Computed values

Calculations on β-gallium sesquiselenide (+0.8% biaxial strain in the (001) plane) with DD-r2SCANH yield a calculated smallest valence-to-conduction band gap at the same k-point of 2.412 eV. As measured, unstrained Ga2Se3 (β, Cc) has a band gap of 1.98 eV (300 K, electrical). Calculations on YNi (P2_1/m) with HSE06 (remark: doubtful: it relaxed to a cell whose proportions differ from the given one's by over 8%) yield an atomic volume of 20.0 Å3/atom. When YNi (Pnma) is measured, the volume is 20.34 Å³/atom (diffraction).